Simulation summary

## Li3Al2 (R-3m, #166)
PET-OMat (a learned potential that was trained on PBE), at its own relaxed structure and not DFT's results
atomic volume: 16 Å³/atom

## CePt (Cmcm, #63)
r²SCAN+D3 results
atomic volume: 24 Å³/atom
expt.: volume = 23.78 Å³/atom (diffraction)

## tenorite (CuO)
r²SCAN+D3 results
remark: without LO-TO splitting
highest phonon wavenumber at q = 0 (without LO–TO splitting): 624 cm⁻¹
expt.: highest zone-centre phonon = 625 cm⁻¹ (monoclinic (tenorite), powder, 300 K, Raman spectroscopy)

## 3C-SiC
r²SCANh results
calculated smallest direct gap: 5.74 eV
expt.: smallest direct gap = 6.0 eV (cubic, 300 K)

## Mn3O4 (I41/amd)
SCAN results
C33: 170 GPa
C44: 50.5 GPa
C66: 27.4 GPa

## TlGaTe2 (I4/mcm, #140)
r2SCAN results
length of lattice vector a: 8.592 Å
lattice constant c: 6.888 Å
expt.: a = 8.429 Å

## rhombohedral B4C (R-3m)
PBE results
isotropic modulus of rigidity: 176 GPa
orientation-averaged Young's modulus: 420 GPa
Poisson's ratio of a randomly oriented polycrystal: 0.191
C11: 498 GPa
C12: 114 GPa
C13: 73.2 GPa
expt.: shear modulus = 193 GPa (polycrystal, 295 K, ultrasonic pulse-echo overlap), Young's modulus = 445 GPa (rhombohedral, 298 K), Poisson's ratio = 0.21

## brownmillerite Sr2Co2O5 (Ima2, #46)
B3LYP results
calculated band gap Eg: 2.8 eV